Simulation summary

Compound	Symmetry	System	Theory	Remark	Result	experiment
TiTaS2Te2	-	sheet, on the lattice of HfTaS2Te2	DFT (PBE)	-	WF 4.8 eV	-
tetragonal ordered Cs0.5Rb0.5Os2O6	I-4m2	(001) in-plane biaxial strain of -1%	DFT (PBEsol)	doubtful: the cells may differ in a second way, such as a distortion that only some of them made, so their differences needn't come from the stated change	energy difference ΔE with respect to the unstrained lattice 1.058 meV atom⁻¹	-
CuAu-ordered Ga0.5Al0.5N	-	-	r²SCAN+rVV10	-	Θ_D (elastic) 751.5 K	-
orthorhombic MoP2V	Imm2	-	MACE-MPA-0 (machine-learned potential)	-	G_VRH 135.6 GPa; VRH Young's modulus 330.9 GPa; Poisson's ratio ν_H in the Hill approximation 0.220; longitudinal sound velocity v_l (polycrystalline) 7.684 km/s; isotropic aggregate V_S 4.603 km/s; Θ_D (elastic) 636.0 K	-
orthorhombic NbO4Y	Imm2	-	DFT (PBE)	-	crystal density 3.065 g/cm^3; average nearest-neighbor distance 1.950 Å; unit-cell parameter a 4.034 Å; cell parameter along the b axis 6.595 Å; lattice parameter c 10.01 Å; mean Y-site bond distance (CN = 5) 2.201 Å	NbO4Y (β-fergusonite, C2/c): density 5.57 g/cm³ (calculated from cell)
antifluorite Mg2Sn	-	2 GPa	DFT (PBEsol)	-	theoretical band gap 0.0 eV	Mg2Sn (Fm-3m) at ambient pressure: band gap 0.2 eV
rock-salt TiN	Fm-3m	-	RPBE	-	average DOS within approximately ±0.2 eV of the Fermi level 0.439 states/eV per atom; average band velocity magnitude at E_F 6.848 10⁵ m/s	-
Co6Al2C	P4/mmm	-	r2SCAN meta-GGA	-	average DOS within approximately ±0.2 eV of the Fermi level 0.614 states/eV per atom; DOS spin polarization near E_F -14.36 %; maximum spin magnetic moment on a single atom 1.595 μ_B	-
monoclinic BiNaO2	C2/c	-	AM05	-	min. optical phonon freq. at Γ (imag. as negative) 81.83 cm^-1	-
monoclinic ordered Ga0.75Al0.25N	Cm	(010) in-plane biaxial strain of -1%	HSE06@PBE	-	theoretical smallest direct gap 3.596 eV	Ga0.75Al0.25N (alloy, P63mc): band gap 3.95 eV (film, 106 nm, 300 K, spectroscopic ellipsometry)
MoO3-II	-	+0.5% strain applied along the [010] axis	rev-vdW-DF2	-	unit-cell parameter a 3.897 Å; cell parameter along the b axis 3.721 Å; lattice parameter c 7.238 Å; crystal density 4.682 g/cm^3; average nearest-neighbor distance 1.771 Å; shortest Mo–neighbor distance in the first coordination shell 1.684 Å	MoO3 (P21/m): a = 3.954, b = 3.687, c = 7.095 Å (on the paper's own axes); unstrained MoO3 (orthorhombic, Pnma): density 4.69 g/cm³
PtPd4NiSi3	Pm	-	DFT (PBEsol)	-	formation energy per atom -0.7 eV per atom	-